SrAg (Cmcm) by PBE -> V/N 32 Å^3/atom [measured: SrAg (Pnma): volume = 31.64 Å³/atom (diffraction)]
SrP5 (P21/m) by r2SCAN -> V/N 23 Å^3/atom
PdCuCd2 (Fm-3m) by PBEsol -> V/N 16 Å^3/atom
Cu2PtBr6 (R-3) by r2SCAN+D4 -> V/N 25 Å^3/atom
Ag$_{3}$GeS$_{3}$Cl (Cmc2$_{1}$) by r2SCAN+rVV10 -> V/N 22 Å^3/atom
cubic perovskite CsSnBr$_{3}$ by r2SCAN -> V/N 40 Å^3/atom
NaNb$_{3}$B$_{8}$ (Fmmm) by r2SCAN -> V/N 9 Å^3/atom
MnAl$_{2}$ (I4/mmm), NM calculation by r2SCAN -> V/N 13 Å^3/atom
WSi (P2$_{1}$3) by PBEsol -> V/N 14 Å^3/atom
ThSn (Fm-3m) by r2SCAN -> V/N 33 Å^3/atom
CsCl-type ScCu by PBEsol -> V/N 17 Å^3/atom [measured: volume = 17.26 Å³/atom (diffraction)]
wurtzite ZnTe (P63mc) by r2SCAN -> V/N 29 Å^3/atom [measured: volume = 27.59 Å³/atom (diffraction)]
VMo$_{2}$P$_{3}$ (P-62m) by r2SCAN -> V/N 14 Å^3/atom
NaLi(N$_{3}$)$_{2}$ (P3m1) by r2SCAN -> V/N 14 Å^3/atom
AuCd-type MoPt by r2SCAN -> V/N 15 Å^3/atom
ThBiPo (I4/mmm) by r2SCAN+rVV10 -> V/N 32 Å^3/atom
LaRu2P2 (I4/mmm) by PBEsol -> V/N 17 Å^3/atom
Ba4RhBi (R-3m) by r2SCAN+rVV10 -> V/N 42 Å^3/atom
Ba$_{3}$Lu$_{4}$(PO$_{4}$)$_{6}$ (P2$_{1}$) by r2SCAN -> V/N 15 Å^3/atom
Sn$_{3}$SeS$_{2}$ (P2$_{1}$/c) by r2SCAN -> V/N 27 Å^3/atom
MgNi2Be3 (P6/mmm) by r2SCAN -> V/N 11 Å^3/atom
AuSiP (R3m) by r2SCAN+rVV10 -> V/N 20 Å^3/atom
CaP$_{3}$ (P-1) by r2SCAN+rVV10 -> V/N 20 Å^3/atom
YIr$_{3}$GaSi (Pmma) by r2SCAN -> V/N 17 Å^3/atom